DFT results

Al2NP in No. 166, Si on the N site, site fraction 1/7 by r2SCAN meta-GGA (remark: doubtful: it includes the strain energy of another functional's geometry) → substitution energy 2.4 eV
SnSi7C6Ge2 in No. 6, neutral Sn-on-Si antisite defect (site 7 of 7), 32-atom cell, chemical potentials of the pure elements by r2SCAN meta-GGA → formation energy 2.4 eV
CrB-type niobium monoboride (001), film thickness 9.5 Å by vdW-DF-C09 (remark: doubtful: it includes the strain energy of another functional's geometry) → surface energy 3.8 J/m2
TaSiC2 in No. 186 by DFT (PBE) → volume 12 Å³/atom
Mo2WS6 in No. 8, 2D slab, 2-layer stack by PBE+D3(BJ) (remark: doubtful) → ionization potential 5.3 eV
BiSbSeTe2 in No. 12, 2D slab, 2-layer stack by optB86b-vdW → ionization potential 5.0 eV
Heusler MnCo2Ti (110), film thickness 8.3 Å by MACE-MPA-0 (machine-learned potential) → surface energy 2.0 J/m2
GaB2N3 in Imm2, (100) surface, 5.4 Å film by DFT (PBEsol) → electron affinity 3.6 eV
thallous oxide in No. 166, 2D slab, 2-layer stack by SevenNet-l3i5+D3(BJ) (machine-learned potential) → cleavage energy 0.4 J/m2
GeSb2SeTe3 in No. 160 by rev-vdW-DF2 (remark: doubtful: the gap is so narrow that the bands may be inverted) → electron effective mass 0.12 m_e
GaAl3PSbAs2 in Amm2, neutral Ga-on-Al antisite (next to 2 As and 2 P), 32-atom cell, from the pure elements by PET-OMat-S (machine-learned potential) → formation energy 0.4 eV
Ag in Fm-3m, (111) surface, 12.0 Å film by DFT (PBEsol) → work function 4.6 eV [expt.: work function = 4.6 eV (fcc, (111) face, 300 K, UPS secondary electron cutoff)]